Computed values

Crystal	Symmetry	Case	observed	Theory	Calculated band gap E_g [eV]
ordered In₀.₅Ga₁.₅O₃	Cm	P = 6 GPa	In0.5Ga1.5O3 (alloy, monoclinic beta-Ga2O3 type (dominant), C2/m): band gap 4.55 eV (film)	HSE06@PBE	3.61
ordered AlAs₀.₈₇₅Sb₀.₁₂₅	Pm	-	-	r²SCAN	1.63
Sb₂Te₃	-	atomically thin sheet	-	PBE+D3(BJ)	0.77
ferroelectric LiNbO3	R3c	-	optical gap 3.8 eV (single crystal, onset of fundamental absorption, approximate)	GLLB-SC	6.01